[vdW-DF3-opt2] CuBaSF [P4/nmm]: E_f = -2.19 eV atom⁻¹
[DFT (r2SCAN)] delta-PbCsI3 [Pnma]: E_f = -1.21 eV atom⁻¹; vs observed: formation enthalpy -538.9 kJ/mol, or -1.117 eV/atom (solution calorimetry in DMSO)
[DFT (PBE)] Cu2Sb-type Mn2Sb: net magnetization = 0.45 μB/atom; vs observed: net moment 0.58 μB/atom (roughly, on a bulk sample)
[r2SCAN+D3] half-Heusler HfPdSn [F-43m]: atomic volume = 20.8 Å^3/atom; vs observed: volume 20.83 Å³/atom (diffraction)
[DFT (PBEsol)] Ce7Ni3 [P63mc] (remark: it relaxed far from the starting structure): unit-cell edge length a = 9.294 angstrom, c-axis length = 5.862 angstrom
[hybrid DFT (HSE06)] γ-InSe: unit-cell edge length a = 4.043 angstrom, c-axis length = 27.361 angstrom; vs observed: a = 4 Å (rhombohedral, X-ray diffraction)
[vdW-DF3-opt2] ZnSO4·7H2O [P2_12_12_1]: E_f = -1.17 eV atom⁻¹; vs observed: formation enthalpy -3077 kJ/mol for ZnSO4(H2O)7 (orthorhombic)
[DFT (PBE)] Ta2NiBa3O9 [P-3m1] (remark: of the electrons alone, at long wavelengths): index of refraction = 2.32, birefringence magnitude = 0.00805